Within r2SCAN, the (010) surface plane of Cu4Li5S12V3 [P222] is found to have an IP of 5.2 eV.
Within r²SCAN+rVV10, AlNaTe3 [Pnma] is found to have a calculated energy band gap of 1.0 eV.
The (0001) surface of Cr3Re2C4 [R3m] (no spin) was studied in r2SCAN, where its WF equals 4.5 eV.
BaS8 [C2] was studied in r2SCAN, where its net magnetic moment μ equals 0.0 μ_B/atom.
Within r2SCAN, Al4CuLu [I4/mmm] is found to have a line resistivity at 8 nm linewidth and 300 K (square cross-section, r2SCAN) of 24.3 μΩ·cm.
Within ensemble Monte Carlo (on r²SCAN's valleys corrected by HSE06, with an input set by hand), AlCuHgTe4Zn [I-4] (bands: hse06, direction: fastest, kelvin: 300, field: 100, length: 50, height: 0.6) (remark: with an input chosen by hand) is found to have an average electron transit velocity for the first 50 nm traveled in a 100 kV/cm field of 4.26 10⁷ cm/s and a μe along the field (Monte Carlo) of 1700 cm² V⁻¹ s⁻¹.
Within r²SCAN with independent particles and PBE0's gap, where absorption reaches 1 per μm, Br3F13Sr2 [P-1] (gap: own, wavelength: 589, thickness: 500) is found to have a photon energy at which the absorption coefficient reaches 1 μm⁻¹ of 6.44 eV.
Na2YS2 [P-3m1] was studied in r2SCAN, where its volume equals 27 Å³ per atom.
Within HSE06, K2ZrSb2Se6 [C2/m] is found to have a calculated lowest direct bandgap of 1.81 eV.
The (10-13) surface plane of B2GaTi2 [P-6m2] was studied in r2SCAN, where its surface energy σ equals 2.6 J/m^2.
O4PtSn [I4/m] was studied in r2SCAN, where its volume equals 22 Å³ per atom.
InPS [P213] was studied in r2SCAN, where its volume equals 21 Å³ per atom.
The (101) surface plane of scheelite-type PWO was studied in r2SCAN, where its IP equals 6.2 eV.
Within r2SCAN, BaGaHSn [R3m] is found to have a formation energy of -0.6 eV atom⁻¹.
ordered BaHf0.25Ti0.75O3 [R3m] was studied in r2SCAN, where its crystal density equals 6.58 g/cc, its energy above the convex hull of competing phases equals 2 meV/atom and its cohesive energy per atom equals 6.60 eV atom⁻¹.
Within r²SCAN+U, B6Fe4O13 [Cc] (remark: without LO-TO splitting) is found to have a maximum zone-center phonon frequency (no LO-TO splitting) of 1429 cm^-1.
orthorhombic tin tungstate (temperature: 900, bands: hse06, carriers: electrons, doping: 19) was studied in AMSET without the carriers' screening of phonons (r²SCAN's bands fitted to HSE06's, with spin-orbit coupling), where its Seebeck coefficient calculated with AMSET at 900 K and an electron concentration of 10¹⁹ cm⁻³ equals -507 uV/K, its maximum n-type power factor at 900 K (AMSET) equals 3.5 μW/(cm K²), its maximum n-type power factor along the best axis at 900 K (AMSET) equals 6.6 μW/(cm K²), its AMSET n-type PF_best/PF_worst at 900 K and the optimal doping for the best axis equals 75.0 and its ZT at optimal n-type doping (T = 900 K, assumed κL) equals 0.26.
Within r2SCAN, Sm5Ir2O12 [I41/a] is found to have a volume of 13 Å³ per atom.
Experiment gives CaO (rock salt, Fm-3m) a thermal conductivity of 29 W/(m K) (293 K). Within Boltzmann equation in PET-MAD, on a structure that the potential relaxed and DFT didn't, quicklime [Fm-3m] (temperature: 300, grain: 20) is found to have an orientationally averaged κph at room temperature from the BTE with MLIP force constants of 26.12 W m-1 K-1, a highest principal lattice thermal conductivity at room temperature from the Peierls–Boltzmann equation with a machine-learned force field of 26.12 W m-1 K-1, a phonon thermal conductivity κph in the direction where it is lowest, from the Boltzmann equation with an ML potential at room temperature of 26.12 W m-1 K-1, a max-to-min anisotropy ratio of the phonon thermal conductivity at room temperature from BTE calculations with a machine-learned force field of 1.00, an average lattice thermal conductivity without isotope scattering at room temperature from the Boltzmann transport equation with a machine-learned interatomic potential of 27.19 W m-1 K-1 and an average phonon linewidth as a percentage of frequency at room temperature from a BTE calculation with a machine learning potential (MLP) of 1.71 %.
Within r2SCAN, Bi5La3Ti [P63/mcm] is found to have a formation energy of -0.9 eV atom⁻¹.
Ba3Sb [C2/m] was studied in r²SCAN+rVV10, where its volume equals 50 Å³ per atom.
Within r²SCAN+U, with HSE06's ε∞, distrontium cuprate [Immm] is found to have a static relative permittivity of 12.
The (111) surface plane of O5Rb3Re [P21/c] was studied in r2SCAN (remark: perhaps lowered by a distortion), where its surface energy σ equals 0.2 J/m^2.
Within r2SCAN, In3PbS8ScTl2 [C2/m] is found to have a formation energy of -0.9 eV atom⁻¹.
HfN3Sc2 [P-3m1] was studied in r²SCAN, from the optical spectrum, where its intraband plasma frequency equals 5.36 eV.
DyMg2Ir3 [P-3m1] was studied in PBEsol, where its volume equals 16 Å³ per atom.
Al3H2O6Pd [P-3m1] was studied in r²SCAN, for the best-conducting or the mean polarisation, where its threshold energy for interband transitions to give ε″ = 1 (most conductive or averaged polarisation) equals 0.63 eV.
Experimentally, HfS3 (P21/m) has a density of 5.7 g/cm³. Experimentally, HfS3 (monoclinic ZrSe3-type, P21/m) has a smallest direct gap of 2.3 eV (nanostructure, UV-vis-NIR absorption). hafnium trisulfide [P21/m] was studied in HSE06+D3, where its calculated lowest direct bandgap equals 1.97 eV, its crystal density equals 5.83 g/cc and its energy above the convex hull of competing phases equals -75 meV/atom.
Within r2SCAN, the (100) surface plane of Hg2Mg4Si [P4/mmm] is found to have a WF of 3.6 eV.
antimony pentaselenide [P21] was studied in r²SCAN+rVV10, where its crystal density equals 5.25 g/cc, its energy above the convex hull of competing phases equals 55 meV/atom and its cohesive energy per atom equals 2.88 eV atom⁻¹.
Within Meep, on r²SCAN with the gap of HSE06, Sc2SeSnTe3 [R3m] is found to have an ER of the wire-grid polarizer (WGP) at 365 nm of 41.6 dB and a wire-grid polarizer transmittance at 365 nm of 62 %.
Within r2SCAN, C3HfTi2 [P-3m1] is found to have a volume of 11 Å³ per atom.